First-principles data

Within r2SCAN, BaMgCuAs2 (I-4m2, no. 119) is found to have a formation energy from the elements of -0.82 eV per atom. Within PBEsol, Ru2FePd5 (I4/mmm, no. 139) (remark: not the ground state) is found to have a density of 11.76 g/cm^3, a mean nearest-neighbor separation of 2.684 Å, an a-axis lattice constant of 3.811 Å, a lattice parameter c of 15.37 Å and a Ru-site bond length averaged over the 12 nearest neighbours of 2.697 Å. Within HSE06, ordered Ge0.25Si0.75 (Pmma, no. 51) (uniaxial strain ∥ [100]: +2%, transverse dimensions constant) is found to have a calculated energy band gap of 0.96 eV. Within r2SCAN, TaNbPt2Pd8 (C2/m, no. 12) (under uniaxial strain of +4.5% in the [100] direction) is found to have an a-axis lattice constant of 8.224 Å, a unit cell dimension b of 7.835 Å, a lattice parameter c of 6.117 Å, a density of 13.56 g/cm^3, a mean nearest-neighbor separation of 2.707 Å and a smallest first-neighbour distance of platinum of 2.699 Å. CsSbS2 (R-3m, no. 166) was studied in vdW-DF-C09, where its lowest optical phonon frequency at Γ (imaginary shown as negative) equals 50.29 cm⁻¹. Within optB88-vdW, NbRh (P4/mmm) is found to have a lowest optical phonon frequency at Γ (imaginary shown as negative) of 146.7 cm⁻¹. Ca2CuS3 (Immm, no. 71) was studied in r2SCAN+SOC, where its electronic DOS in a window of about ±0.2 eV centered on the Fermi energy equals 0.110 states/eV per atom. FeZn (Pm-3m) was studied in LDA, where its atomic volume equals 11.3 A^3/atom. Within HSE06, Ti6InSb2 (P-62m, no. 189) (remark: doubtful: it includes the strain energy of another functional's geometry) is found to have a formation energy from the elements of -0.35 eV per atom. Within PBEsol, dicobalt boride (I4/mcm, no. 140) (under biaxial strain of +0.8% in the (001) plane) is found to have a magnetization M of 0.60 μB/atom. Measurements on unstrained Co2B (Al2Cu type, I4/mcm) find a saturation moment per atom of 0.507 μB (bulk magnetic measurements). Cu3AsTe2Se2 (C2, no. 5) (under uniaxial strain of +3% in the [001] direction) was studied in r2SCAN (remark: without LO-TO splitting), where its highest-frequency Γ mode without LO–TO splitting equals 205 cm⁻¹. GeO (P4/nmm) was studied in LDA, where its maximum zone-centre vibrational frequency of the computational cell equals 537.2 cm⁻¹. Sc3HF2Br3I3 (Cm, no. 8) was studied in HSE06+D3(BJ), where its VRH shear modulus G equals 17.64 GPa, its polycrystalline Young's modulus (Hill) equals 45.69 GPa, its maximum zone-centre vibrational frequency of the computational cell equals 1029 cm⁻¹, its ΔH_mix relative to ScHBrI (R3m) and ScFBrI (R3m) equals -2.191 meV atom⁻¹ and its ν_H equals 0.295. Within r2SCAN, tin dioxide (Pbca, no. 61) is found to have an a-axis lattice constant of 5.481 Å, a unit cell dimension b of 9.634 Å, a lattice parameter c of 5.740 Å, a density of 6.606 g/cm^3 and a mean nearest-neighbor separation of 2.045 Å. Experiment gives SnO2 (P42/mnm) a density of 6.99 g/cm³. BaAl2GaSi (I4mm) was studied in r2SCAN, where its formation energy from the elements equals -0.35 eV per atom. TaRuAs (F-43m) was studied in LAK, where its calculated direct gap E_g,dir equals 1.293 eV. NiCdGa (Amm2, no. 38) was studied in PBEsol, where its calculated energy band gap equals 0.00 eV. ordered Zr0.5Ti0.5As (P-3m1, no. 164) was studied in PBEsol, where its calculated energy band gap equals 0.00 eV. AgTl3As2Se2 (P-4m2, no. 115) was studied in r2SCAN+D3(BJ)-ATM, where its formation energy from the elements equals -0.07 eV per atom. Within r2SCAN, Sr5Ga (P4/mmm, no. 123) (fixed Ca5Ga cell) is found to have an electronic DOS in a window of about ±0.2 eV centered on the Fermi energy of 0.931 states/eV per atom, a direction-averaged ω_p of 2.169 eV, a basal-plane Drude plasma energy ħω_p of 2.520 eV, an intraband plasma energy for polarisation parallel to the c axis of 1.189 eV, an orientation-averaged ρλ product of 33.53 10⁻¹⁶ Ω m² and an in-plane ρλ product of 25.30 10⁻¹⁶ Ω m². Cd2OTe (I-42d, no. 122) (under biaxial strain of +3% in the (001) plane) was studied in r2SCAN, where its energy relative to the unstrained structure equals 4.352 meV atom⁻¹ and its ⟨σ_∥⟩ (tension positive) equals 0.914 GPa. Within HSE06, W3S8O (Cmmm, no. 65) (pressure: 4 GPa) is found to have a calculated energy band gap of 0.00 eV. Within HSE06, SrYAuSe3 (Cmcm, no. 63) is found to have a density of 6.631 g/cm^3, a mean nearest-neighbor separation of 2.737 Å, an a-axis lattice constant of 4.141 Å, a unit cell dimension b of 13.80 Å, a lattice parameter c of 10.70 Å and an average bond length from Au to its 4 closest atoms of 2.620 Å. ordered Mg0.2Cd0.8Se (I-4m2, no. 119) was studied in LDA, where its hole effective mass m_h* harmonically averaged over directions equals 0.188 m₀. AgIn5Te8 (P-42m, no. 111) was studied in LDA, where its calculated direct gap E_g,dir equals 0.205 eV. Measurements on AgIn5Te8 (alloy, I-42m) find a band gap of 0.99 eV (UV-vis absorption). Ag2CdSnSe4 (Pm, no. 6) was studied in PET-OMAD-S (machine-learned potential), where its maximum zone-centre vibrational frequency of the computational cell equals 228.4 cm⁻¹. Within PBEsol, AgNiSn (P4/nmm, no. 129) (remark: without LO-TO splitting) is found to have a highest-frequency Γ mode without LO–TO splitting of 216 cm⁻¹. Within SevenNet-l3i5 (machine-learned potential), PdAl2F6 (Fm-3m, no. 225) is found to have a formation energy from the elements of -1.38 eV per atom. Within HSE06, SrMn2As2 (P-3m1, no. 164) (remark: not the ground state; doubtful: it relaxed to a cell whose proportions differ from the given one's by over 8%) is found to have a magnetization M of 2.00 μB/atom. Within LDA (VWN), Pt2IrSi3 (P4/mmm, no. 123) is found to have a calculated energy band gap of 0.00 eV. Within r2SCAN, Ti2CuAg3 (P-6m2) (-1.5% biaxial strain in the (11-20) plane) is found to have an a-axis lattice constant of 4.521 Å, a lattice parameter c of 5.246 Å, a density of 8.523 g/cm^3, a mean nearest-neighbor separation of 2.579 Å, a smallest first-neighbour distance of copper of 2.607 Å and a largest Cu–ligand distance in the first coordination shell of 2.942 Å. Within r2SCAN+D3(BJ)-ATM, Al4Te3S (Cm) is found to have an average ε_∞ of 6.561 and a n_∞ (orientational average) of 2.561.